DFT results

We ran DFT-PBEsol on Ni1 Pt3 (space group P4/mmm, no. 123) (remark: not the ground state) and found that its net spin moment is 0.34 μB per atom.
We ran MS-B86bl on Cr1 Ir1 Pd6 (space group P4/mmm, no. 123) (remark: doubtful) and found that its net spin moment is 0.25 μB per atom.
When Ag2CuIn (space group P4/mmm) is calculated with DFT-PBEsol, the lowest zone-center optical phonon frequency (negative if imaginary) is 82.09 1/cm, the reflectivity at 589 nm is 78.55 %, the refractive index at a wavelength of 589 nm is 1.051, the extinction coefficient at 589 nm is 3.923, the refractive index at a wavelength of 193 nm is 1.080 and the extinction coefficient at 193 nm is 1.525.
When MnAl6 (space group Cmcm) (-1.6% uniaxial strain along [010]) is calculated with DFT-HSE06, the V/N is 14.8 Å^3/atom.
We ran optB88-vdW on PdTa2Te5Se (space group Cm) and found that its V/N is 28.3 Å^3/atom.
When Cd3 Hg2 Te5 (space group Imm2, no. 44) is calculated with DFT-r2SCAN, the unit-cell parameter a is 4.648 angstrom, the unit cell dimension b is 23.20 angstrom, the cell length c is 6.562 angstrom, the mass per unit volume is 6.460 g cm⁻³ and the mean nearest-neighbour distance is 2.841 angstrom.
When Zn3SeTe2 (space group C222) is calculated with DFT-HSE06, the effective mass of electrons is 0.10 m0.
When Al1 Ga5 N6 (space group Pmm2, no. 25) is calculated with PET-OMat-S (machine-learned potential), the elastic Debye temperature θ_D is 651.0 K.
When Mg1 Sn2 Te4 Zn1 (space group P2/m, no. 10) is calculated with WC, the V/N is 27.9 Å^3/atom.
When Ir2 Mo3 (space group P4/mmm, no. 123) is calculated with DFT (LDA), the N(E) within ~0.2 eV of E_F is 0.546 states/eV per atom.
When Ag1 K5 O2 Te1 (space group P4/mmm, no. 123) is calculated with HISS (remark: without LO-TO splitting), the top zone-centre optical mode is 540 1/cm.
We ran PBE0 on SrTa2O6 (strontium metatantalate) (space group C2/m, no. 12) (biaxially strained by +1% in the (100) plane) and found that its calculated band gap E_g is 6.46 eV. When unstrained SrTa2O6 (Pnma) is measured, the band gap is 4.4 eV (powder, diffuse-reflection absorption spectroscopy).
We ran r²SCAN-L on N2 Se1 U2 (space group P-3m1, no. 164) and found that its V/N is 18.1 Å^3/atom.
When monoclinic strontium monoaluminate is calculated with DFT-r2SCAN, the minimum first-shell distance around O is 1.743 angstrom and the longest center-to-vertex distance in the O coordination polyhedron is 1.770 angstrom.
We ran LDA (VWN) on Co5 Cu2 Ru1 (space group Immm, no. 71) (applied [001]–[100] shear of +4.5%) and found that its net spin moment is 0.98 μB per atom.
When Al2 Fe2 Pd1 Rh1 Ti2 (space group P-4m2, no. 115) is calculated with HSE12s (remark: doubtful: the run may have ended in a false, metastable or unconverged electronic or spin state), the N(E) within ~0.2 eV of E_F is 0.245 states/eV per atom, the spin polarisation in the vicinity of the Fermi level is 96.09 % and the maximum local spin moment is 2.852 μ_B.